[DFT (r2SCAN)] Fr2ZnF4 [I4/mmm] (remark: doubtful): hole effective mass (harmonic mean over directions) = 4.604 m_e
[DFT (PBEsol)] In4Sb3Bi [P-43m]: lowest zone-centre optic mode frequency (negative when imaginary) = 28.37 cm⁻¹
[DFT (PBEsol)] hexagonal magnesium boron nitride: ΔE (vs. P4/mmm phase) = -26.16 meV per atom
[SCAN] Ti2W3N5 [P-6m2]: ΔHf = -0.93 eV/atom
[vdW-DF-cx] germanium(IV) fluoride [I-43m], external pressure of 2 GPa: atomic volume = 14.6 Å^3/atom [experiment: GeF4 (I-43m) at ambient pressure: volume 16.50 Å³/atom (diffraction)]
[PET-OMAD-S (machine-learned potential)] ordered AlAs0.5Sb0.5 [Pmn21], external pressure of 3 GPa: atomic volume = 24.6 Å^3/atom
[DFT-LDA] ordered Mg0.5Hg0.5SnS2 [P2/m] (remark: doubtful: it includes the strain energy of another functional's geometry): ΔHf = -0.66 eV/atom
[DFT (PBEsol)] Y2Zr3Zn2 [R3m]: ΔHf = -0.17 eV/atom
[hybrid DFT (HSE06)] RbPbSbCl6 [P312]: lattice parameter a = 7.302 Å, cell parameter along the c axis = 7.152 Å, crystal density = 3.154 g cm⁻³, ⟨dNN⟩ = 2.774 Å, average nearest-neighbor distance around Cl (CN = 2) = 2.789 Å
[optB88-vdW] MnNi [P4/mmm], on the lattice of MnCu: net magnetization = 0.00 μB/atom
[PET-OMat-S (machine-learned potential)] CaLaAgGa [F-43m] (remark: without LO-TO splitting): highest Γ-point phonon frequency = 164 cm⁻¹
[DFT (PBEsol)] Cs2K2Cu3Ag [Pmm2]: atomic volume = 35.1 Å^3/atom
[DFT (PBEsol)] MgYNiCu [F-43m]: atomic volume = 17.0 Å^3/atom
[DFT (r2SCAN)] In4NPAs2 [P3m1]: computed band gap = 0.00 eV
[DFT-LDA] LiVTe2 [P63/mmc], +2% (0001) biaxial strain, out-of-plane dimension fixed: lowest zone-centre optic mode frequency (negative when imaginary) = 36.14 cm⁻¹
[hybrid DFT (HSE06)] ScCu2GaO4 [P-3m1], under biaxial strain of +1.5% in the (0001) plane: computed band gap = 2.37 eV